| compound | space group | functional | remark | result | measured |
|---|---|---|---|---|---|
| Cu2CoAlS4 | P-4m2, No. 115 | DFT (r2SCAN) | - | largest atomic moment 2.16 μB; magnetisation 0.00 T; size of the spin polarisation at Fermi level 0.0 %; lead of parallel spins over the best other order -38 meV per magnetic atom | - |
| CoFeTeO6 | P4_2nm, No. 102 | r2SCAN+U | - | largest atomic moment 3.99 μB; magnetisation 0.12 T; lead of parallel spins over the best other order -95 meV per magnetic atom | - |
| TiFe6Zn2Ga4 | Immm | DFT (r2SCAN) | - | largest atomic moment 2.55 μB; magnetisation 0.00 T; size of the spin polarisation at Fermi level 0.0 %; lead of parallel spins over the best other order -8 meV per magnetic atom | - |
| FeCoRuGe | P21/m | DFT (r2SCAN) | - | largest atomic moment 3.16 μB; magnetisation 1.15 T; size of the spin polarisation at Fermi level 74 %; lead of parallel spins over the best other order 39 meV per magnetic atom | FeCoRuGe (F-43m): saturation moment per atom 1.25 μB (5 K, isothermal magnetisation) |
| Ca2CuMnO5 | Pmmm | r2SCAN+U | - | largest atomic moment 2.49 μB; magnetisation 0.00 T; lead of parallel spins over the best other order -93 meV per magnetic atom | - |
| Mn3OF5 | C2/m, No. 12 | r2SCAN+U | - | largest atomic moment 4.25 μB; magnetisation 0.00 T; lead of parallel spins over the best other order -13 meV per magnetic atom | - |
| RaReO3 | Pm-3m, No. 221 | DFT (r2SCAN) | - | largest atomic moment 1.22 μB; magnetisation 0.00 T; lead of parallel spins over the best other order -411 meV per magnetic atom | - |
| Ni2O3 | R-3, No. 148 | r2SCAN+U | - | largest atomic moment 1.55 μB; magnetisation 0.51 T; lead of parallel spins over the best other order 7.8 meV per magnetic atom | - |
| Cu6FeO8 | Fm-3m, No. 225 | DFT (r2SCAN) | - | largest atomic moment 3.98 μB; magnetisation 0.25 T; size of the spin polarisation at Fermi level 15 %; lead of parallel spins over the best other order 34 meV per magnetic atom | - |
| Mn2Ga5 | P4/mbm, No. 127 | DFT (PBE) | - | largest atomic moment 2.31 μB; magnetisation 0.49 T; size of the spin polarisation at Fermi level 18 %; lead of parallel spins over the best other order 9 meV per magnetic atom | ordered moment 1.777 μB (for Mn, neutron diffraction), saturation moment per atom 0.3871 μB (magnetisation measurement) |
| Cr2VMoO8 | Immm | r2SCAN+U | the magnetic order is undecided | largest atomic moment 2.37 μB; magnetisation 0.67 T; lead of parallel spins over the best other order 0.5 meV per magnetic atom | - |
| Yb2SnF6 | R-3m, No. 166 | DFT (r2SCAN) | - | largest atomic moment 0.54 μB; magnetisation 0.00 T; size of the spin polarisation at Fermi level 0.0 % | - |
| BaPr2MnS5 | I4/mcm | DFT (r2SCAN) | 4f moments left out | largest atomic moment 3.99 μB; magnetisation 0.00 T; lead of parallel spins over the best other order -30 meV per magnetic atom | - |
| CoMnO4 | C2/c, No. 15 | r2SCAN+U | - | largest atomic moment 2.64 μB; magnetisation 0.00 T; lead of parallel spins over the best other order -4.5 meV per magnetic atom | - |
| Pb3EuS4 | Cmmm, No. 65 | r2SCAN+rVV10 | the magnetic order is undecided | largest atomic moment 6.78 μB; magnetisation 0.39 T; size of the spin polarisation at Fermi level 72 %; lead of parallel spins over the best other order 0.0 meV per magnetic atom | - |
| LiO3 | Imm2, No. 44 | DFT (r2SCAN) | - | largest atomic moment 0.27 μB; magnetisation 0.00 T; lead of parallel spins over the best other order -26 meV per magnetic atom | - |
| Co2Nb4O13 | P-1, No. 2 | r2SCAN+U | - | largest atomic moment 2.95 μB; magnetisation 0.00 T; lead of parallel spins over the best other order -129.3 meV per magnetic atom | - |
| Li7Cr3O10 | Fddd, No. 70 | DFT (r2SCAN) | - | largest atomic moment 1.65 μB; magnetisation 0.35 T; lead of parallel spins over the best other order 4.8 meV per magnetic atom | - |
| Sr2FeHfO6 | I-4c2, No. 120 | r2SCAN+U | - | largest atomic moment 3.35 μB | - |
| TiCo2As | Fm-3m, No. 225 | DFT (r2SCAN) | - | largest atomic moment 1.36 μB; magnetisation 0.65 T; size of the spin polarisation at Fermi level 36 %; lead of parallel spins over the best other order 17 meV per magnetic atom | - |
| Gd2CTe | P6_3/mmc, No. 194 | DFT (r2SCAN) | - | largest atomic moment 6.98 μB; magnetisation 0.00 T; size of the spin polarisation at Fermi level 0.0 %; lead of parallel spins over the best other order -1 meV per magnetic atom | - |
| CrI2 | Pbcn | r2SCAN+rVV10 | - | largest atomic moment 3.78 μB; magnetisation 0.50 T; size of the spin polarisation at Fermi level 100 % | CrI2 (Cmc21): ordered moment 2.95 μB (for Cr, 8 K, time-of-flight neutron powder diffraction) |
| Ru2O5 | C2/c, No. 15 | DFT (r2SCAN) | - | largest atomic moment 0.96 μB; magnetisation 0.00 T; size of the spin polarisation at Fermi level 0.0 %; lead of parallel spins over the best other order -105 meV per magnetic atom | - |
| Al2CrO4 | Imma, No. 74 | DFT (r2SCAN) | - | largest atomic moment 3.00 μB; magnetisation 0.00 T; lead of parallel spins over the best other order -143.3 meV per magnetic atom | - |